Computed values

[MEAM (force field)] MnFe3 [#10]: V/N = 11.9 A^3/atom
[PBE] NaLiSb2F12 [R-3m], +0.8% biaxial strain in the (10-10) plane: strain energy per atom = -0.011 meV per atom, average of the two in-plane principal stresses (tension taken as positive) = 0.288 GPa
[PET-OMat-S (machine-learned potential)] BAs (boron arsenide), 2D slab: formation energy = 0.37 eV atom⁻¹
[PBEsol] Ba2OI2 [#65]: calculated band gap = 2.39 eV
[PBE] Ge2SbScO5 [#156]: calculated band gap = 0.00 eV
[PBE+D3(BJ)] WReSe4 [#6]: DOS within ~0.4 eV of EF = 0.308 states/eV per atom
[r²SCAN] Cu2In3Sn [#38], P = 4.5 GPa: longest Sn–neighbour distance in the first coordination sphere = 3.204 Å, volumetric strain = -6.271 %
[PBE] Ga3As2Sb [#156], -1% (0001) biaxial strain: V/N = 25.4 A^3/atom
[mBJ] Rb2SiF6 (rubidium hexafluorosilicate) [#225], +1% [111] uniaxial strain: calculated band gap = 11.73 eV
[PW91] HfFe2 [#227]: DOS within ~0.2 eV of EF = 0.817 states/eV per atom, degree of spin polarisation around EF = -3.60 %, maximum site-projected spin moment = 1.739 μ_B
[PET-OMat-S (machine-learned potential)] ZrTiInC [#187]: arithmetic mean of the Voigt and Reuss shear moduli = 75.85 GPa, modulus of elasticity (Hill average) = 185.7 GPa, elastic stiffness c11 = 228.0 GPa, elastic stiffness c12 = 64.66 GPa, elastic stiffness c13 = 50.76 GPa, elastic stiffness c33 = 221.2 GPa
[PBE] alpha-quartz silica [#154], -2% (0001) biaxial strain: ε(0) = 4.7 [experimental value: unstrained SiO2 (quartz, P3121): static permittivity 4.5 (at 1.8 GHz)]
[r²SCAN] Ag2AlGaS4 [I-4]: direction-averaged hole mass mh (harmonic mean) = 0.759 mₑ
[r²SCAN] TiO2 (titanium dioxide) [#12], in the unit cell of ZrO2 (remark: doubtful: a control may not isolate what it is meant to, or may not be quite as described): calculated band gap = 2.65 eV [experimental value: unstrained TiO2 (phase not stated): band gap 3.1 eV (approximate)]
[r²SCAN] Ag3In3Bi2 [#6]: a = 5.667 Å, unit cell dimension b = 4.553 Å, lattice constant c = 7.908 Å, density ρ = 9.076 g/cm^3, average nearest-neighbor distance ⟨dNN⟩ = 2.914 Å, conventional unit-cell parameter β = 103.1 deg
[rev-vdW-DF2] Pb3SnO4 [#107]: formation energy = -1.31 eV atom⁻¹
[PBEsol] Zr3Nb3SnSb [#146]: DOS within ~0.2 eV of EF = 1.365 states/eV per atom
[PW91] cubic calcium titanate [#221]: V/N = 11.7 A^3/atom [experimental value: CaTiO3 (Pnma): volume 11.18 Å³/atom (diffraction)]
[PET-OMAD-S+D3(BJ) (machine-learned potential)] Y8O8STe3 [#123], P = 8 GPa: V/N = 16.0 A^3/atom
[PBEsol] Al5GaP6 [#157], +0.8% (0001) biaxial strain: calculated band gap = 1.63 eV
[PBEsol] Sn2Si3 [#44], -1% (100) biaxial strain: a = 4.146 Å, unit cell dimension b = 20.57 Å, lattice constant c = 5.841 Å, density ρ = 4.289 g/cm^3, average nearest-neighbor distance ⟨dNN⟩ = 2.443 Å, minimum distance from Si to its nearest neighbors = 2.331 Å
[r2SCAN+rVV10] NaF (sodium fluoride) [#216]: energy relative to the rock-salt phase = 160.7 meV per atom
[PBEsol] KInP2S7 [#5], -2.25% biaxial strain in (001), no Poisson relaxation: calculated band gap = 1.98 eV
[PBEsol] RuIr [P-6m2], on the lattice of LiIr: average nearest-neighbor distance ⟨dNN⟩ = 2.638 Å, average nearest-neighbor distance at the 12-coordinate Ru site = 2.649 Å